Calculated properties

| formula | symmetry | case | method | volume [Å³/atom] | experimental value |
|---|---|---|---|---|---|
| tetragonal Hf3ZrCN2 | I4mm | - | MACE-MPA-0 (machine-learned potential) | 14 | - |
| pyrite-type ZnO2 | - | -3% biaxial strain in the (001) plane | DFT-r2SCAN | 9 | - |
| hexagonal Hf6PtAl2 | P-62m | - | DFT-r2SCAN | 20 | - |
| tetragonal MgHgF4 | P4/mmm | - | DFT (LDA) | 12 | - |
| monoclinic InGaAl4P2Bi4 | Cm | - | DFT-HSE06 | 29 | - |
| trigonal Cu2TiF6 | P-31m | - | DFT-HSE06 | 12 | - |
| LaYCo | Immm | +0.8% uniaxial strain along [100] | PET-OMat-S (machine-learned potential) | 26 | - |
| triclinic Mg5CdS2Se4 | P1 | - | DFT-r2SCAN | 25 | - |
| orthorhombic Al5N3O3 | Pmm2 | - | DFT-r2SCAN | 11 | - |
| rhombohedral InAl3PSb3 | R3m | -1% uniaxial strain along [11-20] | PET-OMAD-S+D3(BJ) (machine-learned potential) | 27 | - |
| rhombohedral Mg2HfGeSe6 | R3 | - | HSE12s | 23 | - |
| scheelite-type SrMoO4 | I41/a | - | DFT-PBEsol | 14 | volume = 14.55 Å³/atom (diffraction) |
| Ni2AgGa | I4/mmm | - | DFT-PBEsol | 13 | - |
| Ta4SiC | P2/m | - | r²SCAN+SOC | 16 | - |
| monoclinic InGaAl4N3P3 | Cm | - | DFT-HSE06 | 16 | - |
| trigonal RbK3Na2As2 | P3m1 | - | MACE-MPA-0 (machine-learned potential) | 34 | - |